First-principles data

At the PBE level, yavapaiite-type BaSnP2O8 (-3% strain applied along the [010] axis) shows a volume of 15 A^3/atom. In experiments on unstrained BaSnP2O8 (C2/m), the volume is 14.13 Å³/atom (293 K, diffraction).